Calculations on NbMoWAl (No. 123) (superlattice with 1/1 periodicity) with DFT-r2SCAN yield a ΔH_f of -0.01 eV per atom.
Calculations on Sc3Bi2Te (No. 164) with DFT-r2SCAN yield a ΔH_f of -1.01 eV per atom.
With DFT-PBEsol, we obtain for HgCdSTe (No. 160) a ΔH_f of -0.28 eV per atom.
With DFT-PBEsol, we obtain for Ir2Rh4Al3Ga3 (No. 47) (superlattice with 1/1 periodicity) a ΔH_f of -0.82 eV per atom.
With MACE-MPA-0 (machine-learned potential), we obtain for In2SeS (P4/nmm) (2 + 2 superlattice) a ΔH_f of -0.41 eV per atom.
With DFT-HSE06, we obtain for ZrCr2Se (No. 63) (remark: not the ground state; doubtful) a ΔH_f of 0.34 eV per atom.
With vdW-DF2, we obtain for Zr4CoPt (No. 97) (remark: doubtful: it includes the strain energy of another functional's geometry) a ΔH_f of -0.45 eV per atom.
Calculations on Sr2FeCuO4 (No. 12) (superlattice with 2/2 periodicity) with r2SCAN+rVV10 (remark: not the ground state; doubtful: it includes the strain energy of another functional's geometry) yield a ΔH_f of -2.14 eV per atom.
Calculations on PuGa2 (No. 191) with r2SCAN-L (remark: doubtful: it includes the strain energy of another functional's geometry) yield a ΔH_f of -0.55 eV per atom. When PuGa2 (P6/mmm) is measured, the formation enthalpy is -189.9 kJ/mol (solution calorimetry).
With DFT-PBEsol, we obtain for LaCN2Br (No. 11) a ΔH_f of -1.25 eV per atom.
Calculations on KAgBr2 (No. 123) (superlattice with 1/1 periodicity) with DFT-PBEsol yield a ΔH_f of -1.01 eV per atom.
With SCAN, we obtain for ZrTiTe2 (No. 187) (superlattice with 1/1 periodicity) a ΔH_f of -0.84 eV per atom.
With DFT-PBEsol, we obtain for CsRhS2 (No. 166) a ΔH_f of -0.80 eV per atom.
With rVV10, we obtain for TaWS4 (R3m) (1 + 1 superlattice) a ΔH_f of -1.01 eV per atom.
Calculations on W2B (Pbcn) with DFT-r2SCAN yield a ΔH_f of -0.10 eV per atom. Experimentally, W2B (I4/mcm) has a formation enthalpy of -0.301 eV/atom (single crystal).
Calculations on Ag2AuSn (No. 156) with PBEsol+D3(BJ) (remark: doubtful: it includes the strain energy of another functional's geometry) yield a ΔH_f of 0.08 eV per atom.
With DFT-PBEsol, we obtain for Zn2Cd2SeTe3 (No. 160) (superlattice with 2/2 periodicity) a ΔH_f of -0.43 eV per atom.
With RPA@r2SCAN, we obtain for CrIr (No. 51) (remark: doubtful: it includes the strain energy of another functional's geometry) a ΔH_f of -0.28 eV per atom.
With DFT-PBEsol, we obtain for La2TaNbO8 (Cm) (1 + 1 superlattice) a ΔH_f of -3.28 eV per atom.
With DFT-PBEsol, we obtain for VPt4 (I4/m) a ΔH_f of -0.37 eV per atom.
With PET-OMat-S (machine-learned potential), we obtain for Sc2GeTe (R-3m) a ΔH_f of -1.03 eV per atom.
With r2SCAN+rVV10, we obtain for delta-Pd2Al3 (remark: doubtful: it includes the strain energy of another functional's geometry) a ΔH_f of -0.80 eV per atom.
Calculations on LaScAl4 (No. 216) (superlattice with 1/1 periodicity) with DFT-r2SCAN yield a ΔH_f of -0.48 eV per atom.
With MS0, we obtain for LuHBr2 (No. 194) (remark: doubtful: it includes the strain energy of another functional's geometry) a ΔH_f of -1.60 eV per atom.
Calculations on WNbSe2S2 (No. 156) (superlattice with 4/4 periodicity) with r2SCAN+D3(BJ) yield a ΔH_f of -0.93 eV per atom.
Calculations on Ta5Ru (C2/m) with SCAN+rVV10 (remark: doubtful: it includes the strain energy of another functional's geometry) yield a ΔH_f of -0.23 eV per atom.
Calculations on NiIr2Si2 (No. 164) with DFT-r2SCAN yield a ΔH_f of -0.59 eV per atom.
Calculations on Sr2CaNBi (No. 123) with DFT-PBEsol yield a ΔH_f of -0.98 eV per atom.
Calculations on Cr3Sn (No. 223) with DFT-r2SCAN yield a ΔH_f of 0.49 eV per atom.
Calculations on MgMnSe2 (No. 123) (superlattice with 1/1 periodicity) with PET-OMat-S (machine-learned potential) (remark: not the ground state) yield a ΔH_f of -0.80 eV per atom.
With SCAN+rVV10, we obtain for MgCu2SnS4 (P-42m) (remark: doubtful: it includes the strain energy of another functional's geometry) a ΔH_f of -0.75 eV per atom.
With DFT-PBEsol, we obtain for Cu2AlInBr8 (No. 5) (superlattice with 2/2 periodicity) a ΔH_f of -0.86 eV per atom.